crystal, space group, functional, remark, ΔEf [eV per atom], measured
In2Ga3P3Te3, Pmm2, DFT-HSE06, doubtful: it includes the strain energy of another functional's geometry, -0.4, -
Pb2SnI6, C2/m, DFT (LDA), -, -1.0, -
PtNiCu6, P4/mmm, r2SCAN+rVV10, -, -0.1, -
HfZrSi, P4/nmm, N12, -, -0.8, -
Ti4AlAg3, I4/mmm, DFT-PBEsol, -, -0.1, -
YWO4, C2/c, DFT (LDA), doubtful: it includes the strain energy of another functional's geometry, -3.1, -
Pt3AuAl8, Pm-3m, DFT-HSE06, -, -0.9, -
NbAuAl2, P4/mmm, rev-vdW-DF2, -, -0.3, -
V4N, Cmmm, DFT-PBEsol, doubtful: it relaxed to a cell whose proportions differ from the given one's by over 8%, -0.6, -
RbInSnBr6, P312, DFT-PBEsol, -, -1.2, -
Sc3Pt2Au, P4/mmm, DFT-PBEsol, -, -1.1, -
SrMgZn2, R3m, DFT-r2SCAN, -, -0.2, -
CsKAuP, Ama2, DFT-HSE06, doubtful: it includes the strain energy of another functional's geometry, -0.5, -
ilmenite-type NaNbO3, R-3, SOGGA11, -, -2.3, "NaNbO3 (orthorhombic perovskite, Pbcm): formation enthalpy -1299 kJ/mol (powder, 298 K, oxide melt solution calorimetry with thermochemical cycle)"
ZrVN2, P-6, DFT-PBEsol, -, -1.3, -
C40 CrSi2, -, RPA@r2SCAN, -, -0.3, "formation enthalpy -24 kcal/mol, or -0.347 eV/atom (C40)"
CdLaZnIn2, I-4m2, r2SCAN+SOC, -, -0.4, -
HfTaSi, P4/nmm, DFT (LDA), doubtful: it includes the strain energy of another functional's geometry, -0.7, -
GeSi5C2, Amm2, RPA@r2SCAN, -, 0.3, -
CaCu2GaAl, I-4m2, r2SCAN+SOC, -, -0.3, -
Sn2ZrS3Te3, P3m1, rVV10, -, -0.6, -
Ti3VCr2N6, C2/m, SevenNet-0 (machine-learned potential), -, -1.2, -
KO8, I4mm, DFT-r2SCAN, -, -0.2, -
Pb7S2Se2Te3, C2/m, PET-OMAD-S (machine-learned potential), -, -0.5, -